DFT results

[DFT (LDA)] Mo2S3Se [P3m1]: theoretical band gap = 0.62 eV [lab value: Mo2S3Se (alloy, P63/mmc): optical gap 1.79 eV (1 layer, photoluminescence)]
[MACE-MPA-0 (machine-learned potential)] In2AlNP2 [P3m1]: elastic constant C44 = 26.02 GPa
[PET-OMat-S (machine-learned potential)] MgHg5Se3Te3 [P3m1] (remark: without LO-TO splitting): top optical phonon = 230 cm⁻¹
[PBEsol+SOC] Pt2Al3 [P-3m1], in the Pt2Ga3 lattice: density of states within about 0.2 eV of the Fermi level = 0.189 states/eV per atom
[DFT (PBE)] SrSnTi2Se6 [P4/mmm], at 6 GPa: volume = 23.2 Å³ per atom
[DFT (PBEsol)] Sn4S5Se3 [Cm], under biaxial strain of -3% in the (001) plane, other dimensions fixed (remark: doubtful): hole mass (harmonic mean over directions) = 0.534 m_e
[DFT (PBEsol)] GeSi2O6 [C222] (remark: doubtful): hole mass (harmonic mean over directions) = 3.037 m_e
[DFT (LDA)] InGaSe2 [R3m], 4 GPa: volume = 23.5 Å³ per atom
[revPBE] BN [F-43m], at 1.5 GPa: volume = 6.0 Å³ per atom [lab value: BN (F-43m) at ambient pressure: volume 5.91 Å³/atom (diffraction)]
[WC] LaGa6 [Pm-3m]: lowest optical phonon at the zone centre (negative if imaginary) = -69.62 cm⁻¹
[HSE06@PBE] CsLiSe2 [P63/mmc]: theoretical smallest direct gap = 2.348 eV
[DFT (PBE)] InGaPAs [Cm], biaxially strained by +1.5% in the (001) plane: longest distance from In to its first shell of neighbours = 2.684 Å, strain normal to the (001) plane = -1.131 %
[LAK] Al3GaN4 [Pm-3m], biaxially strained by +1.5% in the (001) plane: energy relative to the unstrained cell = 4.822 meV/atom, mean in-plane stress, positive in tension = 6.655 GPa
[WC+SOC] Ni3Sb [P63/mmc]: theoretical band gap = 0.00 eV
[DFT (PBEsol)] KLaMg2O4 [P4/mmm]: lattice constant a = 4.035 Å, lattice constant c = 7.121 Å, density = 4.162 g/cm³, mean distance to the nearest neighbour = 2.193 Å, shortest distance from Mg to its first shell of neighbours = 2.025 Å, longest distance from Mg to its first shell of neighbours = 2.025 Å
[DFT (PBE)] NiRh2Al5 [Pmm2] (remark: doubtful: it includes the strain energy of another functional's geometry): energy of formation = -0.57 eV per atom
[DFT (LDA)] In5NSb4 [R3m]: theoretical band gap = 0.00 eV
[WC] Ni2PdCuSn4 [P2/m]: density of states within about 0.2 eV of the Fermi level = 0.458 states/eV per atom
[WC] δ1-MoN, biaxially strained by -1.5% in the (0001) plane: density of states within about 0.2 eV of the Fermi level = 0.525 states/eV per atom, mean Fermi velocity = 6.586 10⁵ m/s
[DFT (PBEsol)] TaCoAl2 [P4/mmm]: energy of formation = -0.27 eV per atom
[LAK] ZrVSi2 [Pmc21]: density of states within about 0.2 eV of the Fermi level = 0.553 states/eV per atom
[PET-MAD-S 1.6+D3(BJ) (machine-learned potential)] In5Ga3Se6S2 [P3m1]: energy of formation = -0.69 eV per atom
[HSE06@PBE] Ga2AlAs3 [Imm2], +1.5% biaxial strain in the (001) plane: theoretical band gap = 1.45 eV
[PET-OMAD-S (machine-learned potential)] CuAlTe2 [R-3m]: bulk modulus = 75 GPa
[revPBE] NaInH4 [R-3m]: theoretical band gap = 0.00 eV
[DFT (r2SCAN)] WCrCN [I-4m2]: net moment = 0.62 μB per atom
[DFT (PBEsol)] La2YAlO6 [C2/m]: hole mass (harmonic mean over directions) = 1.341 m_e
[HSE03] Cu4SiCO6 [C2], 8 GPa: theoretical smallest direct gap = 2.781 eV
[DFT (PBEsol)] La2NiSiO6 [P4/mmm]: net moment = 0.05 μB per atom
[DFT (PBEsol)] Nb2SiAs [P63/mmc]: energy of formation = -0.51 eV per atom
[DFT (PBEsol)] IrNiSi [F-43m] (remark: without LO-TO splitting): top optical phonon = 270 cm⁻¹
[DFT (PBE)] Ni2AuAlSb2 [R3m], biaxially strained by -1.2% in the (0001) plane: theoretical band gap = 0.00 eV